First-principles data

Compound & Space group & Functional & Volume per atom [Å^3/atom] & experimental value \\
\hline
CrGa & Fd-3m & mBEEF & 15.0 & CrGa (R-3m): volume = 13.78 Å³/atom (diffraction) \\